Formula, System, Method, Computed smallest direct gap [eV], measured
α-stannous selenide, lattice parameters and atomic positions from r2SCAN+rVV10, DD-RSH-CAM with spin-orbit coupling, 1.17, "smallest direct gap = 1.07 eV (orthorhombic (GeS-type, Pnma), single crystal, 20 K, photoreflectance)"